First-principles data

When beta-titanium tribromide (under biaxial strain of +3.6% in the (0001) plane) is calculated with PBE+D3(BJ), the a-axis lattice constant is 6.789 Å, the lattice constant c is 5.870 Å, the crystal density is 4.076 g cm⁻³, the mean nearest-neighbor separation is 2.564 Å, the d_min(Ti–first shell) is 2.564 Å and the maximum distance from Ti to its first-shell neighbors is 2.564 Å. Experiment gives unstrained TiBr3 (P63/mcm) a = 6.595, c = 6.095 Å (powder). Experiment gives unstrained TiBr3 (phase not stated) a density of 4.24 g/cm³ (293 K, pycnometry).
When CaZn2P2 (P-3m1) (-2% uniaxial strain along [0001]) is calculated with GGA-PBEsol, the a-axis lattice constant is 4.001 Å, the lattice constant c is 6.598 Å, the crystal density is 4.225 g cm⁻³, the mean nearest-neighbor separation is 2.505 Å, the d_min(Zn–first shell) is 2.412 Å and the maximum distance from Zn to its first-shell neighbors is 2.477 Å. As measured, unstrained CaZn2P2 (CaAl2Si2 type, P-3m1) has a = 4.038, c = 6.836 Å (X-ray diffraction).
When GeBi3SbTe7 (P3m1) is calculated with rVV10, the a-axis lattice constant is 4.437 Å, the lattice constant c is 24.22 Å, the crystal density is 6.892 g cm⁻³ and the mean nearest-neighbor separation is 3.110 Å.
We ran GGA-PBEsol on Ga4PAs3 (Pm) (under 1.5 GPa pressure) and found that its a-axis lattice constant is 6.467 Å, its lattice constant b is 3.924 Å, its lattice constant c is 6.793 Å, its crystal density is 5.150 g cm⁻³, its mean nearest-neighbor separation is 2.388 Å and its d_min(As–first shell) is 2.414 Å.
When V7Ni6C8 (P6/m) is calculated with GGA-PBE, the a-axis lattice constant is 9.188 Å and the lattice constant c is 2.830 Å.
When NbO2 (niobium dioxide) (I4_1/a) (under biaxial strain of +1.5% in the (001) plane) is calculated with GGA-PBEsol, the a-axis lattice constant is 9.745 Å, the lattice constant c is 5.914 Å, the crystal density is 5.909 g cm⁻³, the mean nearest-neighbor separation is 1.960 Å, the d_min(Nb–first shell) is 1.938 Å and the maximum distance from Nb to its first-shell neighbors is 2.170 Å. When unstrained NbO2 (tetragonal, I41/a) is measured, the density is 5.9 g/cm³ (theoretical density).
We ran GGA-PBE on Be15Tm6Fe8 (Fm-3m) and found that its a-axis lattice constant is 11.36 Å.
When α-tellurium dioxide is calculated with GGA-PBE, the a-axis lattice constant is 4.976 Å, the lattice constant c is 7.628 Å, the crystal density is 5.612 g cm⁻³ and the mean nearest-neighbor separation is 1.912 Å. Experimentally, it has a = 4.79 Å (α (paratellurite), single crystal) and a density of 6 g/cm³ (α (paratellurite), single crystal).
We ran GGA-PBEsol on alpha-diplatinum silicide (under biaxial strain of +0.5% in the (001) plane) and found that its a-axis lattice constant is 3.949 Å, its lattice constant c is 5.905 Å, its crystal density is 15.08 g cm⁻³, its mean nearest-neighbor separation is 2.466 Å, its d_min(Pt–first shell) is 2.466 Å and its maximum distance from Pt to its first-shell neighbors is 2.952 Å. As measured, unstrained Pt2Si (I4/mmm) has a = 3.933, c = 5.91 Å and a density of 16.268 g/cm³ (X-ray).
When HfRh3 (Pm-3m) (at 12 GPa) is calculated with r²SCAN, the a-axis lattice constant is 3.855 Å, the crystal density is 14.12 g cm⁻³, the mean nearest-neighbor separation is 2.726 Å, the d_min(Hf–first shell) is 2.726 Å, the maximum distance from Hf to its first-shell neighbors is 2.726 Å and the change in cell volume is -4.366 %. Experiment gives HfRh3 (Cu3Au type, Pm-3m) at ambient pressure a = 3.911 Å.
When Y2MnO4 (Cmce) is calculated with PBE+U, the a-axis lattice constant is 5.652 Å, the lattice constant b is 11.96 Å and the lattice constant c is 5.715 Å.
When Na2Mg2CS (P4mm) (-0.75% biaxial strain in the (001) plane) is calculated with GGA-PBEsol, the a-axis lattice constant is 4.052 Å, the lattice constant c is 6.499 Å, the crystal density is 2.158 g cm⁻³, the mean nearest-neighbor separation is 2.443 Å, the d_min(Na–first shell) is 2.657 Å and the maximum distance from Na to its first-shell neighbors is 3.213 Å.
When NbSiC2 (P3m1) (under biaxial strain of -0.8% in the (0001) plane) is calculated with GGA-PBE, the a-axis lattice constant is 3.192 Å, the lattice constant c is 11.07 Å, the crystal density is 4.929 g cm⁻³, the mean nearest-neighbor separation is 1.968 Å, the d_min(C–first shell) is 1.915 Å and the maximum distance from C to its first-shell neighbors is 2.087 Å.
We ran GGA-PBEsol on TaNbMo2C2 (P3m1) and found that its a-axis lattice constant is 3.080 Å, its lattice constant c is 9.467 Å, its crystal density is 10.46 g cm⁻³ and its mean nearest-neighbor separation is 2.128 Å.
We ran GGA-PBE on CoNiSi4 (P4/mmm) (under biaxial strain of -3.6% in the (001) plane) and found that its a-axis lattice constant is 3.664 Å, its lattice constant c is 5.641 Å, its crystal density is 5.042 g cm⁻³, its mean nearest-neighbor separation is 2.300 Å, its d_min(Si–first shell) is 2.294 Å and its maximum distance from Si to its first-shell neighbors is 2.879 Å.
We ran GGA-PBE on RuNiAl3 (I4mm) (under biaxial strain of -2% in the (110) plane) and found that its a-axis lattice constant is 3.076 Å, its lattice constant c is 13.77 Å, its crystal density is 6.141 g cm⁻³, its mean nearest-neighbor separation is 2.486 Å, its d_min(Ru–first shell) is 2.485 Å and its maximum distance from Ru to its first-shell neighbors is 3.076 Å.
When Si6Ge5Sn (P3m1) is calculated with GGA-PBEsol, the a-axis lattice constant is 3.971 Å, the lattice constant c is 19.55 Å, the crystal density is 4.044 g cm⁻³, the mean nearest-neighbor separation is 2.414 Å, the d_min(Ge–first shell) is 2.404 Å and the maximum distance from Ge to its first-shell neighbors is 2.540 Å.
We ran r²SCAN on α-Bi2O3 (P21/c) (-3% biaxial strain in the (010) plane) and found that its a-axis lattice constant is 5.704 Å, its lattice constant b is 8.479 Å, its lattice constant c is 7.273 Å, its crystal density is 9.543 g cm⁻³, its mean nearest-neighbor separation is 2.164 Å and its d_min(O–first shell) is 2.130 Å. Experiment gives Bi2O3 (monoclinic alpha, P21/c) a = 5.849, b = 8.166, c = 7.51 Å (P21/c setting, on the paper's own axes). Experiment gives unstrained Bi2O3 (monoclinic, P21/c) a density of 9.04 g/cm³.
We ran PBE+D3(BJ) on GaAl2BN4 (Pmm2) and found that its a-axis lattice constant is 3.004 Å, its lattice constant b is 5.900 Å, its lattice constant c is 5.278 Å, its crystal density is 3.382 g cm⁻³ and its mean nearest-neighbor separation is 1.676 Å.
We ran PBE+U on RbNaVO3 (Cmcm) and found that its a-axis lattice constant is 5.945 Å, its lattice constant b is 11.12 Å and its lattice constant c is 5.589 Å.
When α-silicon nitride (under biaxial strain of +1.5% in the (11-20) plane) is calculated with GGA-PBEsol, the a-axis lattice constant is 7.843 Å, the lattice constant c is 5.720 Å, the crystal density is 3.097 g cm⁻³, the mean nearest-neighbor separation is 1.742 Å, the d_min(Si–first shell) is 1.737 Å and the maximum distance from Si to its first-shell neighbors is 1.769 Å. Measurements on unstrained Si3N4 (α, P31c) find a = 7.752, c = 5.62 Å (wool, X-ray diffraction) and a density of 3.19 g/cm³ (powder, X-ray density, X-ray diffraction).
We ran rev-vdW-DF2 on Zr2TiMoS8 (P2/m) (-2% uniaxial strain parallel to [100]) and found that its a-axis lattice constant is 5.899 Å, its lattice constant b is 3.478 Å, its lattice constant c is 11.54 Å, its crystal density is 4.088 g cm⁻³, its mean nearest-neighbor separation is 2.457 Å and its d_min(Mo–first shell) is 2.451 Å.
We ran GGA-PBEsol on InGa2PSb2 (Imm2) (+0.8% uniaxial strain parallel to [100]) and found that its a-axis lattice constant is 4.279 Å, its lattice constant b is 4.280 Å, its lattice constant c is 18.03 Å, its crystal density is 5.317 g cm⁻³, its mean nearest-neighbor separation is 2.565 Å and its d_min(In–first shell) is 2.576 Å.
When ReSeO6 (P6/mmm) (under 1.5 GPa pressure) is calculated with LDA, the a-axis lattice constant is 7.158 Å, the lattice constant c is 7.469 Å, the crystal density is 5.429 g cm⁻³, the mean nearest-neighbor separation is 1.854 Å, the d_min(O–first shell) is 1.823 Å and the maximum distance from O to its first-shell neighbors is 1.912 Å.